Simulation summary

As measured, BaF2 (Fm-3m) has a band gap of 10.6 eV (probably a direct gap, at 298 K, by two-photon absorption). Within AM05, cubic BaF2 in Fm-3m is found to have a calculated largest E_g near the Fermi energy of 6.963 eV and a calculated energy gap between occupied and unoccupied states of 6.963 eV.
Within HSE03, Cd2ZnS2Se in P3m1 is found to have a calculated largest E_g near the Fermi energy of 1.400 eV and a calculated energy gap between occupied and unoccupied states of 1.400 eV.
As measured, undoped HfO2 (phase not stated) has a band gap of 6.0 eV. A neutral O vacancy in rutile HfO2 in P42/mnm (24-atom cell) was studied in DFT (PBEsol), where its calculated largest E_g near the Fermi energy equals 2.478 eV and its calculated energy gap between occupied and unoccupied states equals 1.084 eV.
Within HSE06+D4, MgZn₃S₃Te in No. 156 is found to have a calculated largest E_g near the Fermi energy of 1.357 eV and a calculated energy gap between occupied and unoccupied states of 1.357 eV.